Simulation summary

Task: estimate the OFR2 result for γ-Ge3N4 in Fd-3m.
Answer: compression modulus 234 GPa
Measurements on it find a bulk modulus of 295 GPa (powder, high-pressure equation of state).

Task: estimate the rVV10 result for DyNiSb in F-43m.
Answer: volume 21.8 A^3/atom
As measured, it has a volume of 20.92 Å³/atom (diffraction).

Q: What does r2SCAN+rVV10 give for Dy3Ga5O12 in Ia-3d, #230?
A: The cell parameter a is 12.232 angstrom.
In experiments on Dy3Ga5O12 (Ia-3d), a = 12.311 Å (cubic garnet, 300 K, powder XRD).

Task: estimate the rVV10 result for MgB4 in Pnma, #62.
Answer: cell parameter a 5.537 angstrom, unit-cell edge length b 4.400 angstrom and unit cell dimension c 7.352 angstrom
Experimentally, MgB4 (Pnma) has a = 5.464, b = 4.428, c = 7.472 Å (diffraction, on the paper's own axes).

Task: estimate the DFT (r2SCAN) result for hexagonal close-packed Mg (remark: the same as without the splitting, since it has no polar mode).
Answer: highest zone-center phonon frequency with LO-TO splitting 264 1/cm

Q: What does PBE0 give for Pb2MnO4 in P-421c, #114?
A: The spin magnetic moment of Mn is 2.59 μ_B.

Q: What does DFT-PBEsol give for K2SO4 in Pnma (remark: the highest of several in any direction)?
A: The wavenumber of the LO mode at the zone centre is 1166 1/cm.

Q: What does G0W0 from r2SCAN, plus r2SCAN's shift by spin-orbit coupling give for CsBiGeS4 in P21/c, #14 (after r2SCAN+rVV10 structural relaxation)?
A: The calculated bandgap is 2.67 eV.
When CsBiGeS4 (monoclinic) is measured, the band gap is 2.28 eV.